Simulation summary

TiSiC₂ [P6₃mc] | PBEsol | ρ_calc: 3.591 g/cm^3 | mean distance to the closest neighbouring atom: 1.913 Å | cell length a: 3.222 Å | lattice constant c: 10.28 Å | mean distance between the titanium site and the 4 closest atoms: 2.001 Å
HfZr₂CrN₄ [P4mm] | PBE (remark: not the ground state) | ρ_calc: 8.511 g/cm^3 | mean distance to the closest neighbouring atom: 2.157 Å | cell length a: 3.201 Å | lattice constant c: 8.928 Å | mean distance between the chromium site and the 6 closest atoms: 2.219 Å
MnPbF₆ [P4/mmm] | PBE+D3(BJ) | ρ_calc: 4.157 g/cm^3 | mean distance to the closest neighbouring atom: 2.017 Å | cell length a: 4.250 Å | lattice constant c: 8.319 Å | mean distance between the manganese site and the 6 closest atoms: 2.029 Å
Ru₂Co₃Ni₃ [P-4m2] | PBEsol | ρ_calc: 10.39 g/cm^3 | mean distance to the closest neighbouring atom: 2.498 Å | cell length a: 3.543 Å | lattice constant c: 7.066 Å | mean distance between the ruthenium site and the 12 closest atoms: 2.503 Å
HNiO2 [Cmcm] | r2SCAN | ρ_calc: 4.968 g/cm^3 | mean distance to the closest neighbouring atom: 1.549 Å | cell length a: 2.798 Å | length of lattice vector b: 10.87 Å | lattice constant c: 4.030 Å | mean distance between the nickel site and the 6 closest atoms: 1.938 Å; vs measured: HNiO2 (β): density 4.62 g/cm³ (powder, X-ray diffraction)
VPtS2Se2 [P3m1] | rev-vdW-DF2 | ρ_calc: 6.688 g/cm^3 | mean distance to the closest neighbouring atom: 2.438 Å | cell length a: 3.534 Å | lattice constant c: 10.75 Å | mean distance between the vanadium site and the 6 closest atoms: 2.472 Å
WC-type vanadium mononitride [P-6m2], pressure: 9 GPa | PBEsol | ρ_calc: 6.608 g/cm^3 | mean distance to the closest neighbouring atom: 2.027 Å | minimum pair distance r_min around V sites: 2.027 Å; vs measured: VN (Fm-3m) at ambient pressure: density 6.13 g/cm³ (298 K)
Cu₂GeO₄ [I-42m] | r2SCAN | ρ_calc: 5.386 g/cm^3 | mean distance to the closest neighbouring atom: 1.824 Å | cell length a: 5.236 Å | lattice constant c: 5.931 Å | mean distance between the germanium site and the 4 closest atoms: 1.774 Å
Pb₂ZrSnO₆ [Pmm2] | PBEsol | ρ_calc: 8.506 g/cm^3 | mean distance to the closest neighbouring atom: 2.126 Å | cell length a: 4.106 Å | length of lattice vector b: 8.169 Å | lattice constant c: 4.192 Å | mean distance between the tin site and the 5 closest atoms: 2.044 Å
TaMo₂N₃ [P-3m1] | PBEsol | ρ_calc: 11.33 g/cm^3 | mean distance to the closest neighbouring atom: 2.157 Å | cell length a: 3.096 Å | lattice constant c: 7.325 Å | mean distance between the molybdenum site and the 6 closest atoms: 2.173 Å
WSTe [P-6m2] | PBE+D3(BJ) | ρ_calc: 9.299 g/cm^3 | mean distance to the closest neighbouring atom: 2.570 Å | cell length a: 3.308 Å | lattice constant c: 12.95 Å | mean distance between the tungsten site and the 6 closest atoms: 2.570 Å
VCoSi [F-43m], +2% equibiaxial strain in (001) | r2SCAN | ρ_calc: 5.735 g/cm^3 | mean distance to the closest neighbouring atom: 2.350 Å | minimum first-shell distance around Si: 2.350 Å | maximum first-shell Si–neighbour separation r_max: 2.350 Å | out-of-plane strain normal to (001): -1.425 %
HfSeTe [C2/m], Cm order with 58% unlike pairs | PBE+D3(BJ) | ρ_calc: 7.959 g/cm^3 | mean distance to the closest neighbouring atom: 2.733 Å
MgPbAs₂ [P3m1] | r2SCAN | ρ_calc: 5.428 g/cm^3 | mean distance to the closest neighbouring atom: 2.629 Å | cell length a: 4.365 Å | lattice constant c: 7.069 Å | mean distance between the lead site and the 4 closest atoms: 2.755 Å
CuCo₆Ni₅ [P3m1] | PBE | ρ_calc: 8.971 g/cm^3 | mean distance to the closest neighbouring atom: 2.467 Å | cell length a: 2.496 Å | lattice constant c: 24.38 Å | mean distance between the copper site and the 12 closest atoms: 2.524 Å
PbTiO₂Se [P4/mmm] | PBE | ρ_calc: 7.213 g/cm^3 | mean distance to the closest neighbouring atom: 2.295 Å | cell length a: 4.013 Å | lattice constant c: 5.232 Å | mean distance between the selenium site and the 6 closest atoms: 2.764 Å
Ca2Pb3Ga3 [P-4m2] | PBEsol | ρ_calc: 7.811 g/cm^3 | mean distance to the closest neighbouring atom: 3.191 Å | cell length a: 4.561 Å | lattice constant c: 9.307 Å | mean distance between the gallium site and the 12 closest atoms: 3.231 Å
CdSnO₂ [P4/mmm] | PBE | ρ_calc: 7.198 g/cm^3 | mean distance to the closest neighbouring atom: 2.460 Å | cell length a: 3.512 Å | lattice constant c: 4.921 Å | mean distance between the tin site and the 6 closest atoms: 2.476 Å
RbZn2BO3Cl2 [R32] | r2SCAN | ρ_calc: 2.939 g/cm^3 | mean distance to the closest neighbouring atom: 1.912 Å | cell length a: 4.982 Å | lattice constant c: 27.28 Å | mean first-shell distance at the Cl site: 2.256 Å; vs measured: a = 4.961, c = 27.221 Å (single crystal, 293 K, single-crystal X-ray diffraction)
Li₃ScAs₂Mo₂O₁₄ [P-1] | PBE | ρ_calc: 3.844 g/cm^3 | mean distance to the closest neighbouring atom: 1.803 Å | cell length a: 5.402 Å | length of lattice vector b: 5.534 Å | lattice constant c: 9.956 Å | mean distance between the scandium site and the 6 closest atoms: 2.107 Å
Hg₆Se₅Te [P3m1] | PBE | ρ_calc: 7.532 g/cm^3 | mean distance to the closest neighbouring atom: 2.725 Å | cell length a: 4.471 Å | lattice constant c: 21.98 Å | mean distance between the mercury site and the 4 closest atoms: 2.742 Å
TaVSiGe [Pmm2] | PBEsol | ρ_calc: 9.257 g/cm^3 | mean distance to the closest neighbouring atom: 2.568 Å | cell length a: 2.858 Å | length of lattice vector b: 7.950 Å | lattice constant c: 5.252 Å | mean distance between the tantalum site and the 12 closest atoms: 2.824 Å
BaPbRu2O6 [P42/mcm] | PBEsol | ρ_calc: 8.633 g/cm^3 | mean distance to the closest neighbouring atom: 2.114 Å | cell length a: 5.590 Å | lattice constant c: 7.912 Å
hexagonal GST-124 [R-3m] | rev-vdW-DF2 | ρ_calc: 6.307 g/cm^3 | mean distance to the closest neighbouring atom: 3.008 Å | cell length a: 4.286 Å | lattice constant c: 41.04 Å | mean distance between the germanium site and the 6 closest atoms: 2.997 Å; vs measured: density 6.467 g/cm³ (stable, layered, calculated from lattice parameters), a = 4.25, c = 41 Å (selected-area electron diffraction)
zinc blende mercuric telluride | PBEsol | ρ_calc: 7.874 g/cm^3 | mean distance to the closest neighbouring atom: 2.822 Å | cell length a: 6.517 Å | mean distance between the mercury site and the 4 closest atoms: 2.822 Å; vs measured: density 8.12 g/cm³ (zincblende, 300 K), a = 6.462 Å (zincblende, 298 K)
ordered ScIn₀.₅Ga₀.₅Se₃ [R3] | r2SCAN | ρ_calc: 5.135 g/cm^3 | mean distance to the closest neighbouring atom: 2.618 Å | cell length a: 6.769 Å | lattice constant c: 18.29 Å | mean distance between the selenium site and the 4 closest atoms: 2.711 Å
ordered MoS₁.₅Te₀.₅ [P-3m1], P3m1 ordered phase, 5% dissimilar pairs | rev-vdW-DF2 | ρ_calc: 5.875 g/cm^3 | mean distance to the closest neighbouring atom: 2.470 Å | cell length a: 3.255 Å | lattice constant c: 25.61 Å
ZrHf₂O₆ [C222] | PBE | ρ_calc: 3.996 g/cm^3 | mean distance to the closest neighbouring atom: 1.952 Å | cell length a: 6.179 Å | length of lattice vector b: 10.76 Å | lattice constant c: 6.804 Å | mean distance between the hafnium site and the 4 closest atoms: 1.950 Å
GeSnS3Se [P3m1] | PBE+D3(BJ) | ρ_calc: 4.679 g/cm^3 | mean distance to the closest neighbouring atom: 2.534 Å | cell length a: 3.589 Å | lattice constant c: 11.66 Å | mean distance between the germanium site and the 6 closest atoms: 2.519 Å
alpha-AuTi₃ [Pm-3m] | PBEsol | ρ_calc: 8.729 g/cm^3 | mean distance to the closest neighbouring atom: 2.840 Å | cell length a: 4.016 Å | mean distance between the titanium site and the 12 closest atoms: 2.840 Å; vs measured: a = 4.096 Å (L1_2)
YGa₂AlN₄ [P-42m] | PBEsol | ρ_calc: 5.124 g/cm^3 | mean distance to the closest neighbouring atom: 1.973 Å | cell length a: 4.684 Å | lattice constant c: 4.599 Å | mean distance between the yttrium site and the 4 closest atoms: 2.176 Å
AlB2N2P [Cm] | PBEsol | ρ_calc: 2.310 g/cm^3 | mean distance to the closest neighbouring atom: 1.542 Å | cell length a: 14.70 Å | length of lattice vector b: 2.909 Å | lattice constant c: 9.034 Å | conventional-cell β: 126.8 degrees